* Ge4 Ni3 Pt1 (space group Pm), under biaxial strain of +1% in the (100) plane: PBE average volume per atom 14.7 A^3/atom
* Eu2 Ga3 Ir1 (space group P63/mmc): PBE+U average volume per atom 20.9 A^3/atom; vs measured: volume = 20.23 Å³/atom (293 K, diffraction)
* Al1 Ga4 In3 N8 (space group Pm): PET-OMat-S (machine-learned potential) average volume per atom 13.1 A^3/atom
* S2 Se1 Sn4 Te1 (space group C2/m), under biaxial strain of +0.5% in the (100) plane: PET-OMat-S (machine-learned potential) average volume per atom 27.6 A^3/atom
* Bi1 Mn1 O3 (space group R3m): PET-OMat-S (machine-learned potential) average volume per atom 13.3 A^3/atom
* VW2GeSi5 (space group I4mm): r²SCAN average volume per atom 13.4 A^3/atom
* Ga2 N1 P1 (space group P3m1), under biaxial strain of -1.5% in the (0001) plane: PET-OMAD-S (machine-learned potential) average volume per atom 15.1 A^3/atom
* Al1 La2 Mn1 O6 (space group P4/mmm): PET-OMat-S (machine-learned potential) average volume per atom 11.6 A^3/atom
* B2 Cd1 Co1 (space group Amm2): MACE-MPA-0 (machine-learned potential) average volume per atom 11.3 A^3/atom
* Pt1 S2 Se2 W1 (space group C2/m): rev-vdW-DF2 average volume per atom 20.9 A^3/atom
* Hf1 O8 Si1 Sn2 (space group Cmm2), -0.75% axial strain in the [010] direction: PBEsol average volume per atom 11.0 A^3/atom
* Ge1 Ti1 W1 (space group C2/m): r²SCAN average volume per atom 16.2 A^3/atom
* Cs2 F2 Ga1 H4 Li1 (space group C2/m), -2% axial strain in the [001] direction: LDA average volume per atom 14.4 A^3/atom
* Al1 O3 Sc1 (space group C2/m), under biaxial strain of -1.5% in the (001) plane: LDA average volume per atom 9.9 A^3/atom; vs measured: unstrained Al1 O3 Sc1 (Pnma): volume = 9.30 Å³/atom (283 K, diffraction)
* NiCu (space group C2/m), +2.4% uniaxial strain along [010]: EAM (force field) average volume per atom 11.5 A^3/atom
* Al1 Ga2 N3 (space group Cm): PBE average volume per atom 11.4 A^3/atom
* CaAl2Si2-type BaCd2As2 (space group P-3m1): PBEsol average volume per atom 26.9 A^3/atom
* Ag1 Ti1 (space group Pm-3m): PBEsol average volume per atom 16.9 A^3/atom; vs measured: Ag1 Ti1 (P4/mmm): volume = 17.17 Å³/atom (diffraction)
* Si2 Sr1 Zr1 (space group Amm2), under biaxial strain of +1% in the (001) plane: PET-OMat-S (machine-learned potential) average volume per atom 23.2 A^3/atom
* Co1 Ni2 Si6 (space group Immm): MACE-MPA-0 (machine-learned potential) average volume per atom 13.2 A^3/atom
* In3 Pt3 Sn2 (space group Pmm2): PBE average volume per atom 23.3 A^3/atom
* LuLaRu6Si4 (space group P6/mmm), at 3 GPa: PBEsol average volume per atom 15.7 A^3/atom
* α-Si3N4 (space group P31c), +0.8% uniaxial strain along [0001]: GFN1-xTB (tight binding) average volume per atom 11.5 A^3/atom; vs measured: unstrained Si3N4 (P31c): volume = 10.49 Å³/atom (diffraction)
* N1 V1 (space group P63/mmc): PBE average volume per atom 8.7 A^3/atom; vs measured: N1 V1 (Fm-3m): volume = 8.77 Å³/atom (diffraction)
* Ni1 O2 Zn1 (space group P-4m2): MACE-MPA-0 (machine-learned potential) (remark: not the ground state; doubtful: it relaxed to a cell whose proportions differ from the given one's by over 8%) average volume per atom 12.2 A^3/atom
* Au2 Cu1 Sn3 (space group P-3m1): PBEsol average volume per atom 21.0 A^3/atom
* InGa5As5Sb (space group P3m1), +1.2% biaxial strain in the (0001) plane: SevenNet-l3i5 (machine-learned potential) average volume per atom 26.2 A^3/atom
* Mg3 O5 Sn2 (space group I4/mmm): SevenNet-l3i5 (machine-learned potential) (remark: doubtful: it relaxed to a cell whose proportions differ from the given one's by over 8%) average volume per atom 15.6 A^3/atom
* S2 Se1 Sn3 (space group Immm), under biaxial strain of -1% in the (100) plane: PBEsol average volume per atom 24.2 A^3/atom
* N6 Nb2 Ti3 Zr1 (space group P4/mmm), +3% axial strain in the [100] direction: r²SCAN average volume per atom 10.6 A^3/atom
* cubic perovskite BaTiO3: PBEsol average volume per atom 12.6 A^3/atom; vs measured: volume = 12.86 Å³/atom (diffraction)
* Ge2SiN4 (space group Pm), -1% uniaxial strain along [010]: PET-OMAD-S+D3(BJ) (machine-learned potential) average volume per atom 11.5 A^3/atom